We ran HSE on orthorhombic AuBa6Bi3Cu2 (space group #71) and found that its volume is 36.5 Å³ per atom. When TiNi3 (space group Fmmm) is calculated with HISS+SOC, the volume is 11.3 Å³ per atom. Experiment gives TiNi3 (P63/mmc) a volume of 11.67 Å³/atom (diffraction).